With DFT (PBEsol), we obtain for a sheet of Ge2MoCrTe6 (+1% equibiaxial in-plane strain) an ionization energy of 5.06 eV.
With PBE+U, we obtain for monoclinic Ag2MnF5 (C2/c, No. 15) a lattice constant a of 11.15 Å, a lattice constant b of 5.624 Å, a lattice constant c of 8.168 Å and a β of the conventional cell of 111.9 °.
Calculations on hexagonal Hf5CuSn3 (P6_3/mcm, No. 193) with DFT (PBEsol) yield a volume of 19.9 Å³ per atom.
Calculations on SiO2 (Ima2) (+1.5% biaxial strain in the (001) plane) with PET-OMat-S (machine-learned potential) yield a volume of 19.0 Å³ per atom. In the lab, unstrained SiO2 (P3221) shows a volume of 12.57 Å³/atom (diffraction).
With DFT (PBEsol), we obtain for LiSbS2 (R-3m) (+2% uniaxial strain along [11-20], other dimensions held) a calculated smallest direct gap of 0.880 eV.
With PET-OMat-S (machine-learned potential), we obtain for ZrCoH2 (Cmmm) a volume of 8.8 Å³ per atom.
Calculations on orthorhombic Cs2Au2Br5F (Fmm2, No. 42) with DFT (PBE) yield a volume of 35.7 Å³ per atom.
With SevenNet-l3i5 (machine-learned potential), we obtain for Li6CS (P-6m2) (remark: without LO-TO splitting) a highest zone-center phonon of 612 cm⁻¹.
Calculations on Sn3ZnO4 (C2/m) with rev-vdW-DF2 yield a hole mass (harmonic mean over directions) of 0.302 m_e.
Calculations on tetragonal LaRu2P2 (I4/mmm, No. 139) ((110) in-plane biaxial strain of -2.4%) with DFT (PBE) yield a density of states within about 0.2 eV of the Fermi level of 0.513 states/eV per atom, an energy relative to the unstrained cell of 18.51 meV/atom and a mean in-plane stress, positive in tension of -7.018 GPa.
With DFT (PBE), we obtain for hexagonal YAlO3 (P63/mmc) (+1.5% biaxial strain in the (11-20) plane) an energy relative to the unstrained cell of 4.334 meV/atom and a mean in-plane stress, positive in tension of 4.026 GPa.
With DFT (PBE), we obtain for In2AuCl3 (P-3m1) a formation energy of -0.49 eV per atom.
With PET-OMat-S (machine-learned potential), we obtain for orthorhombic Nb2HfSi6 (C222, No. 21) (remark: without LO-TO splitting) a highest zone-center phonon of 382 cm⁻¹.
With DFT-LDA, we obtain for orthorhombic NiCoB2 (Pmn2_1, No. 31) (remark: doubtful: it includes the strain energy of another functional's geometry) a formation energy of -0.45 eV per atom.
With SevenNet-0 (machine-learned potential), we obtain for rhombohedral RbLuSe2 (R-3m, No. 166) (+6.75% [11-20]/[1-100] shear strain) an energy relative to the unstrained cell of 9.635 meV/atom and a shear stress of 1.526 GPa.
Calculations on monoclinic Cu2GaAlO4 (P2/m, No. 10) with DFT-LDA yield a volume of 10.2 Å³ per atom.
Calculations on orthorhombic CoPd3Ni2 (Amm2, No. 38) ((001) in-plane biaxial strain of +3%) with DFT-LDA yield a magnetic moment of 0.73 μB per atom.
Calculations on trigonal MoSSe (P3m1, No. 156) ((0001) in-plane biaxial strain of -0.75%) with PBE+D3(BJ) yield a hole mass (harmonic mean over directions) of 0.888 m_e, an energy relative to the unstrained cell of 1.807 meV/atom and a mean in-plane stress, positive in tension of -1.935 GPa.
With DFT (PBE), we obtain for rock-salt TiN (Fm-3m) (+1% biaxial strain in the (001) plane) a density of states within about 0.2 eV of the Fermi level of 0.436 states/eV per atom, a mean Fermi velocity of 6.875 10⁵ m/s, an energy relative to the unstrained cell of 3.332 meV/atom and a mean in-plane stress, positive in tension of 6.273 GPa.
With PET-MAD-S 1.6 (machine-learned potential), we obtain for Ag6AlBi (Pmm2) a bulk modulus of 84 GPa.
Calculations on 3R-molybdenum diselenide ((0001) in-plane biaxial strain of +2%) with PET-OMat-S+D3(BJ) (machine-learned potential) yield an energy relative to the unstrained cell of 9.877 meV/atom and a mean in-plane stress, positive in tension of 4.003 GPa.
With DFT (PBE), we obtain for tetragonal HfZrTi2O8 (I-4, No. 82) a lattice constant a of 4.984 Å, a lattice constant c of 10.53 Å, a density of 6.264 g/cm³, a mean distance to the nearest neighbour of 1.907 Å, a shortest distance from Hf to its first shell of neighbours of 2.139 Å and a longest distance from Hf to its first shell of neighbours of 2.268 Å.
With DFT (PBE), we obtain for L12 AgAu3 (Pm-3m, No. 221) ((001) plane strained biaxially by +1.5%, remaining dimensions unchanged) a density of states within about 0.2 eV of the Fermi level of 0.267 states/eV per atom and a mean Fermi velocity of 10.05 10⁵ m/s.
With DFT (PBE), we obtain for orthorhombic InGaTe2 (I222, No. 23) (+2.25% strain applied along the [100] axis) (remark: doubtful: differences from other cells or methods may come from unequal k-meshes, smearings or other settings) a calculated band gap of 0.00 eV.